First-principles data

Within SCAN, an atomically thin sheet of GeSc<sub>2</sub>Te<sub>4</sub> (uniaxial ε = +2.4% along the shortest lattice translation) is found to have an IP of 5.54 eV.

HfSnSi<sub>2</sub>O<sub>8</sub> [I-4m2, tetragonal] (-0.5% (001) biaxial strain) was studied in DFT (PBEsol), where its V/N equals 10.6 Å^3/atom.

Within PET-OMat-S (machine-learned potential), Li<sub>2</sub>CrCoP<sub>2</sub> (lithium chromium cobalt phosphide) [P-4m2, tetragonal] (remark: without LO-TO splitting) is found to have a highest optical phonon frequency at Γ of 389 cm-1.

Within DFT (r2SCAN), trimagnesium diphosphide [P-3m1, trigonal] is found to have a hole effective mass m<sub>h</sub>* harmonically averaged over directions of 0.334 m_e.

Experiment gives PbSe (Fm-3m) a smallest direct gap of 0.29 eV (rocksalt, 300 K, direct). rock-salt lead monoselenide [Fm-3m, cubic] was studied in GW (G0W0@PBEsol), where its calculated minimum vertical band gap equals 0.591 eV.

A sheet of Sn3Se5S (+2% biaxial strain in its plane) was studied in HSE06@PBE (remark: doubtful), where its electron affinity (EA) equals 5.06 eV.

Within SevenNet-l3i5 (machine-learned potential), InGaAl2O6 [R3] (R3 order with 88% unlike pairs) is found to have a V/N of 10.1 Å^3/atom.

Within DFT (PBE), cubic strontium hafnium oxide [Pm-3m, cubic] (uniaxial [110] strain of -1.6%) is found to have a lowest optical phonon frequency at Γ (imaginary shown as negative) of -29.09 cm-1, an ε<sub>∞</sub> (isotropic average) of 4.362 and a long-wavelength refractive index n<sub>∞</sub> averaged over polarisation directions of 2.089.

Within DFT (PBE), the Ru-In compound RuIn<sub>3</sub> [P4<sub>2</sub>/mnm, tetragonal] is found to have a V/N of 22.9 Å^3/atom.

As measured, ZrGeO4 (I41/a) at ambient pressure has a volume of 10.41 Å³/atom (diffraction). Within rigid-ion Morse (force field), ZrGeO4 [P21/m] (at 6 GPa) (remark: doubtful: it relaxed to a cell whose proportions differ from the given one's by over 8%) is found to have a V/N of 11.0 Å^3/atom.

Within WC, HfNb<sub>3</sub>Si<sub>4</sub> (hafnium niobium silicide) [Pm, monoclinic] is found to have a near-Fermi-level density of states (DOS, window half-width ≈ 0.2 eV) of 0.509 states/eV per atom.

Within DFT (PBEsol), CuPt-ordered InP<sub>0.5</sub>As<sub>0.5</sub> [R3m, rhombohedral] (+1.5% (10-10) biaxial strain) is found to have a V/N of 27.3 Å^3/atom.

In experiments on unstrained MgPb2TeO6 (Fm-3m), the volume is 12.72 Å³/atom (diffraction). cubic MgPb<sub>2</sub>TeO<sub>6</sub> (-0.75% (001) biaxial strain) was studied in DFT (r2SCAN), where its V/N equals 12.6 Å^3/atom.

Within DFT (PBE), B<sub>2</sub>S<sub>2</sub>Te [I4<sub>1</sub>md, tetragonal] is found to have a calculated minimum vertical band gap of 1.806 eV.

the Ag-Cu-Al-Sn compound Ag<sub>3</sub>Cu<sub>3</sub>AlSn [Pm, monoclinic] (+2.4% (001) biaxial strain) was studied in MACE-MPA-0 (machine-learned potential), where its strain energy per atom equals 3.043 meV atom⁻¹ and its average of the two in-plane principal stresses (tension taken as positive) equals 1.411 GPa.

Cs2SiCl2F4 [I4/mmm] (+1% biaxial strain in the (110) plane) was studied in HSE06@PBE, where its calculated band gap E<sub>g</sub> equals 6.96 eV.

Within PET-OMAD-S (machine-learned potential), α-yttrium trialuminide (-3.6% (0001) biaxial strain) (remark: without LO-TO splitting) is found to have a highest optical phonon frequency at Γ of 300 cm-1.

BaSrCr2O6 [Fm-3m] (+1% biaxial strain in the (001) plane) was studied in vdW-DF2, where its near-Fermi-level density of states (DOS, window half-width ≈ 0.2 eV) equals 0.758 states/eV per atom and its largest on-site spin moment equals 1.690 Bohr magnetons.

Within DFT (PBE), WTiO<sub>4</sub> (tungsten titanium oxide) [Cmmm, orthorhombic] (uniaxial [001] strain of +1.2%) is found to have a V/N of 11.1 Å^3/atom.

Within DFT (PBEsol), HgCd<sub>2</sub>S<sub>2</sub>Se [P3m1, trigonal] is found to have a bulk elastic modulus of 58 GPa.

Within DFT (r2SCAN), MnZnNi<sub>4</sub>O<sub>8</sub> (manganese zinc nickel oxide) [F-43m, cubic] is found to have a largest on-site spin moment of 3.850 Bohr magnetons.

Within MS2, TaSiC<sub>2</sub> [P6<sub>3</sub>mc, hexagonal] is found to have a near-Fermi-level density of states (DOS, window half-width ≈ 0.2 eV) of 0.349 states/eV per atom.

Within DFT (PBE), RuIrGe (ruthenium iridium germanide) [P4/nmm, tetragonal] (remark: doubtful: it includes the strain energy of another functional's geometry) is found to have a formation energy of 0.12 eV atom⁻¹.

Within DFT (PBEsol), the Mn-Co-Ni compound Mn<sub>2</sub>CoNi [P2/m, monoclinic] (remark: not the ground state) is found to have a magnetic moment of 1.52 Bohr magnetons per atom.

PdCu5 [C2/m] (+1.6% biaxial strain in the (010) plane) was studied in DFT (PBE), where its lattice parameter a equals 13.59 Å, its length of lattice vector b equals 2.644 Å, its lattice parameter c equals 4.549 Å, its ρ equals 9.071 g/cm³, its ⟨d<sub>NN</sub>⟩ equals 2.593 Å and its minimum first-shell coordination distance d<sub>min</sub> of Pd equals 2.631 Å.

Within DFT (LDA), Ga3As2Sb [P3m1] is found to have a bulk elastic modulus of 66 GPa.

Within B3LYP, Pb4SSe3 [P4/mmm] (remark: doubtful: it includes the strain energy of another functional's geometry) is found to have a relative energy vs. the Pmm2 polymorph of 1.05 meV atom⁻¹.

Within PBE+D3(BJ), MgCd<sub>2</sub>HgTe<sub>4</sub> (magnesium cadmium mercury telluride) [Cm, monoclinic] (remark: doubtful: it includes the strain energy of another functional's geometry) is found to have a formation energy of -0.40 eV atom⁻¹.

Within vdW-DF-cx, ordered Mg<sub>0.5</sub>Hg<sub>0.5</sub>Se [P3m1, trigonal] (uniaxial [1-100] strain of -0.75%) (remark: without LO-TO splitting) is found to have a highest optical phonon frequency at Γ of 272 cm-1.

quartz (silicon(IV) oxide) [P3<sub>1</sub>21, trigonal] (+0.75% (0001) biaxial strain) was studied in DFT (r2SCAN) (remark: doubtful), where its hole effective mass m<sub>h</sub>* harmonically averaged over directions equals 3.485 m_e.

In the lab, MoSSe (Janus 2H-type monolayer, P3m1) shows a highest zone-centre phonon of 444 cm⁻¹ (monolayer, 10 K, Raman). MoSSe [P-6m2, hexagonal] was studied in DFT (LDA) (remark: without LO-TO splitting), where its highest optical phonon frequency at Γ equals 464 cm-1.

Within DFT (PBEsol), the Na-Mg-V compound NaMg<sub>14</sub>V [P-6m2, hexagonal] is found to have a V/N of 22.3 Å^3/atom.